Q: What does PBE+D3(BJ) give for Li3AlH6 (R-3)?
A: The V/N is 8.3 Å3/atom.
As measured, Li3AlH6 (R-3) has a volume of 8.94 Å³/atom (diffraction).

Q: What does revTPSS give for Ti₂Ta₃C₅ (No. 12)?
A: The DOS within ~0.2 eV of EF is 0.299 states/eV per atom.

Q: What does MACE-MPA-0 (machine-learned potential) give for HfSn3Te8 (R-3m)?
A: The elastic stiffness constant C44 is 10.68 GPa, the νH is 0.290, the longitudinal sound speed in the polycrystalline material is 2.410 km s⁻¹, the isotropic aggregate VS is 1.312 km s⁻¹ and the Debye temperature derived from elastic moduli is 133.5 K.

Task: estimate the SevenNet-l3i5 (machine-learned potential) result for C15 CaAl2 (Fd-3m).
Answer: modulus of rigidity (Hill average) 24.60 GPa, Young's modulus E in the Hill approximation 64.64 GPa, elastic stiffness constant C11 92.46 GPa, elastic stiffness constant C12 40.59 GPa, elastic stiffness constant C44 23.74 GPa and νH 0.314
Experiment gives CaAl2 (Fd-3m) a Young's modulus of 85.5 GPa (nanoindentation) and a C11 of 97 GPa.

Task: estimate the DFT-PBEsol result for Sn₅Li₁₃ (No. 164).
Answer: DOS within ~0.4 eV of EF 0.186 states/eV per atom

Task: estimate the DFT-PBE result for Fe₃Sc₂Si (No. 194).
Answer: ΔEf -0.51 eV per atom

Task: estimate the LAK result for Sn₈AuSb (No. 21).
Answer: DOS within ~0.2 eV of EF 0.457 states/eV per atom

Q: What does DFT-PBEsol give for V3Fe3Co2 (P-4m2) (+1% biaxial strain in the (001) plane)?
A: The V/N is 11.5 Å3/atom.